compound, symmetry, system, functional, remark, result, lab value
RuNiCuAl, P4mm, +2% [001] uniaxial strain, SevenNet-0 (machine-learned potential), doubtful: it relaxed to a cell whose proportions differ from the given one's by over 8%, "energy difference ΔE with respect to the unstrained lattice 0.829 meV atom⁻¹; σ (uniaxial, tension positive) 1.039 GPa", -
GaZnInO4, R3m, at 7.5 GPa, mBJ, -, hole eff. mass (directional harmonic avg.) 1.671 mₑ, -
HfRuB, P-62m, -, GGA-PBEsol, -, D(E) averaged from about 0.2 eV below to about 0.2 eV above E_F 0.250 states/eV per atom, -
Co3RhAl4, Im-3m, -1.5% (110) biaxial strain, PET-OMAD-S (machine-learned potential), -, mean atomic volume 11.5 Å3/atom, -
MoCrC2, P-3m1, -, LAK, -, mean atomic volume 9.7 Å3/atom, -
SiGe, Cm, +3% (001) biaxial strain, CHGNet 0.3.0 (machine-learned potential), -, mean atomic volume 22.6 Å3/atom, -
molybdenum phosphide, P-6m2, -1.6% [0001] uniaxial strain, GGA-PBEsol, -, mean atomic volume 14.2 Å3/atom, unstrained MoP (P-6m2): volume 14.35 Å³/atom (diffraction)
NiCrS2Br2, -, two-dimensional crystal, optB86b-vdW, -, D(E) averaged from about 0.2 eV below to about 0.2 eV above E_F 0.438 states/eV per atom; highest spin moment of any atom 2.783 μ_B, -
cubic VFeSb, -, -, GGA-PBEsol, -, Hill-averaged Poisson ratio 0.340; longitudinal sound velocity v_l (polycrystalline) 5.709 km/s; transverse sound velocity v_t of the polycrystalline aggregate 2.814 km/s; Debye temperature (elastic) 376.3 K, -
Ti2RuCu, P21/m, -, LDA, -, formation energy from the elements -0.22 eV/atom, -
Li2PbTiO4, I-4m2, external pressure of 2 GPa, LDA+U, -, hole eff. mass (directional harmonic avg.) 0.628 mₑ, -
Cd2PI, R3m, +0.75% (0001) biaxial strain, GGA-PBEsol, -, lattice constant a 4.373 Å; c-axis lattice parameter 22.50 Å; theoretical density 5.116 g/cm3; nearest-neighbor distance averaged over all atoms 2.591 Å; minimum first-shell coordination distance d_min of P 2.437 Å; first-shell P bond distance (max.) 2.527 Å, -
WZrS3Se, P3m1, -, PBE+D3(BJ), -, formation energy from the elements -1.02 eV/atom, -
WReO6, P4/mmm, external pressure of 12 GPa, PET-MAD-S 1.6 (machine-learned potential), -, mean atomic volume 12.8 Å3/atom, -
Zr2SiAs, Pmn21, -, GGA-PBEsol, -, mean atomic volume 17.9 Å3/atom, -
V3Mn3Sn2, Amm2, +0.8% biaxial strain in the (001) plane, GGA-PBEsol, -, first-shell Mn bond distance (max.) 2.823 Å; out-of-plane strain normal to (001) -0.764 %, -
AgCdN, P63/mmc, -, GGA-PBEsol, -, formation energy from the elements 0.88 eV/atom, -
epsilon-molybdenum trioxide, -, -, WC, doubtful: it includes the strain energy of another functional's geometry, ΔE (vs. Cmcm phase) -14.94 meV atom⁻¹, -
CaAgP, P-62m, -, HSE, -, calculated VBM–CBM gap 0.22 eV, -
ScCu2AlO4, P-3m1, -, SevenNet-l3i5+D3(BJ) (machine-learned potential), -, elastic stiffness constant C44 21.92 GPa, -
bismuth ferrite, R3c, "+2% biaxial strain in (10-10), no Poisson relaxation", r²SCAN, -, net spin moment 0.93 μ_B/atom, "BiFeO3 (perovskite): saturation moment per atom 0.01 μB (in a saturating field, 5 K, weak ferromagnetism of canted antiferromagnet, epitaxial film, SQUID magnetometry)"
Hf2ZrGeO8, Amm2, -, GGA-PBE, -, calculated VBM–CBM gap 2.50 eV, -
HfSi3C2Ge2, P3m1, external pressure of 8 GPa, GGA-PBE, -, D(E) averaged from about 0.2 eV below to about 0.2 eV above E_F 0.254 states/eV per atom, -
TaWCSi, R3m, -, GGA-PBE, -, D(E) averaged from about 0.2 eV below to about 0.2 eV above E_F 0.721 states/eV per atom, -